formula & space group & case & functional & remark & result & observed \\
\hline
Lu2O3 & Ia-3 & - & r2SCAN+rVV10 & - & energy of formation -3.9 eV per atom & formation enthalpy -1880 kJ/mol, or -3.89 eV/atom (C-type cubic (bixbyite), 298 K) \\
scheelite-type sodium periodate & - & - & HSEsol & - & lattice constant a 5.301 Å; lattice constant c 11.655 Å & a = 5.32, c = 11.93 Å (scheelite type) \\
Pb$_{4}$FeSb$_{6}$S$_{14}$ & P2$_{1}$/c, monoclinic & - & rVV10 & - & theoretical band gap 0.2 eV & - \\
B1 yttrium monosulfide & - & - & BEEF-vdW & - & energy of formation -2.0 eV per atom & - \\
spinel zinc thiochromite & - & - & PBE0 & - & net moment 0.9 μB per atom & saturation moment per atom 0.8571 μB (single crystal, in a saturating field, 1.5 K, pulsed-field magnetisation) \\
A15 Cr$_{3}$Ir & - & - & BEEF-vdW & in its own antiferromagnetic order & net moment 0.0 μB per atom & - \\
pyrochlore neodymium zirconate & - & - & HSEsol & the highest of several & LO phonon at Γ 688 cm⁻¹ & - \\
holmium mononitride (HoN) & Fm$\bar{3}$m, cubic & - & DFT (PBE) & 4f levels left out & theoretical band gap 0.1 eV & HoN (Fm-3m): smallest direct gap 1.48 eV (film, optical spectroscopy) \\
C14 TaMn$_{2}$ & - & - & B3LYP & in its own antiferromagnetic order & net moment 0.0 μB per atom & - \\
Na2ZnGe2S6 & Cc & on the r2SCAN structure & LC-ωPBE & - & theoretical band gap 8.6 eV & band gap 3.25 eV \\
theta-Fe$_{4}$Al$_{13}$ & - & - & LAK & - & spin moment of Fe 1.91 μB & - \\
fct iron platinum & - & - & revTPSS & - & energy of formation -0.2 eV per atom & formation enthalpy -45.9 kJ/mol (give or take 0.02) \\